{"compound": "CaLa2S4", "space_group": "I-42d", "system": "+2% biaxial strain in the (001) plane", "experiment": "unstrained CaLa2S4 (Th3P4 type, I-43d): band gap = 2.7 eV (powder)", "method": "HSE06@PBE", "computed smallest direct gap [eV]": 3.335}
{"compound": "BeCd2HgTe4", "space_group": "Pm", "method": "PET-OMAD-S (machine-learned potential)", "volume [Å³/atom]": 31}
{"compound": "VMoN2", "space_group": "P3m1", "system": "-1.5% biaxial strain in the (0001) plane", "method": "PBEsol", "density of states within about 0.2 eV of the Fermi level [states/eV per atom]": 0.379, "energy relative to the unstrained cell [meV/atom]": 9.909, "mean in-plane stress, positive in tension [GPa]": -11.64}
{"compound": "Si", "space_group": "C2/m", "experiment": "Si (diamond cubic, Fd-3m): highest zone-centre phonon = 520 cm⁻¹ (single crystal, micro-Raman)", "method": "GFN1-xTB (tight binding)", "remark": "without LO-TO splitting", "top optical phonon [cm-1]": 464}
{"compound": "VN", "space_group": "P4/nmm", "system": "at 4 GPa", "experiment": "VN (Fm-3m) at ambient pressure: volume = 8.82 Å³/atom (293 K, diffraction)", "method": "SevenNet-l3i5 (machine-learned potential)", "volume [Å³/atom]": 9}
{"compound": "tetragonal BaTiO₃", "space_group": "P4mm", "system": "-3.6% biaxial strain in the (001) plane, other dimensions held", "experiment": "unstrained BaTiO3 (P4mm): static permittivity = 1200 (298 K)", "method": "PBE", "static permittivity": 46}
{"compound": "ordered In₁.₅Ga₀.₅O₃", "space_group": "R3", "system": "+2.4% uniaxial strain along [0001]", "method": "PBE", "computed smallest direct gap [eV]": 1.202}
{"compound": "SbPbBiO₆", "space_group": "P312", "method": "optB86b-vdW", "hole mass (harmonic mean over directions) [m_e]": 0.706}
{"compound": "TiNbO₄", "space_group": "P4̄2₁m", "method": "PBE", "remark": "doubtful", "density of states within about 0.4 eV of the Fermi level [states/eV per atom]": 0.517, "spin polarisation near the Fermi level [%]": 26.38}
{"compound": "layered perovskite Sr₂MoO₄", "system": "at 6 GPa", "method": "PBEsol", "volume [Å³/atom]": 13}
{"compound": "Cu₅Zn₈", "space_group": "I4̄3m", "method": "RPBE", "remark": "doubtful", "density of states within about 0.4 eV of the Fermi level [states/eV per atom]": 0.195}
{"compound": "AlTaO₄", "space_group": "P2/c", "method": "MACE-MPA-0 (machine-learned potential)", "energy of formation [eV/atom]": -3.1}
{"compound": "PdIn₂Cu₃Sn₂", "space_group": "Pm", "method": "PBE", "mean distance from the In site to its 12 nearest neighbours [Å]": 3.167}
{"compound": "TiMoSe₂Te₂", "space_group": "P6̄m2", "method": "optB88-vdW", "density of states within about 0.2 eV of the Fermi level [states/eV per atom]": 0.339}
{"compound": "Mn₂Fe₂N", "space_group": "Cmmm", "system": "-2.25% uniaxial strain along [001], other dimensions held", "method": "PBEsol", "remark": "doubtful", "density of states within about 0.2 eV of the Fermi level [states/eV per atom]": 1.280, "energy relative to the unstrained cell [meV/atom]": 4.111}
{"compound": "BSb", "system": "freestanding sheet, -1% biaxial strain in its plane", "method": "LDA", "lowest optical phonon at the zone centre (negative if imaginary) [cm⁻¹]": 114.2}